When Heusler FeCo2In (Fm-3m) is calculated with MACE-MPA-0 (machine-learned potential), the volume is 13.4 Å³/atom. As measured, it has a volume of 11.67 Å³/atom (diffraction). We ran PBEsol on MnBO3 (R-3, No. 148) and found that its volume is 8.7 Å³/atom.